First-principles data

Formula	Symmetry	System	Theory	Volume [Å³/atom]	experiment
cubic CsSnBr3	Pm-3m	-	CHGNet 0.3.0 (machine-learned potential)	41.5	-
Sn3PtS7Se	R3m	+0.5% uniaxial strain along [0001]	PET-OMAD-S (machine-learned potential)	22.9	-
Mg	I4/mmm	-	PET-OMAD-S (machine-learned potential)	22.4	Mg (P63/mmc): volume = 23.79 Å³/atom (diffraction)
InGaO3	Cm	-1.2% uniaxial strain along [010]	PBE	12.6	unstrained InGaO3 (P63/mmc): volume = 11.42 Å³/atom (diffraction)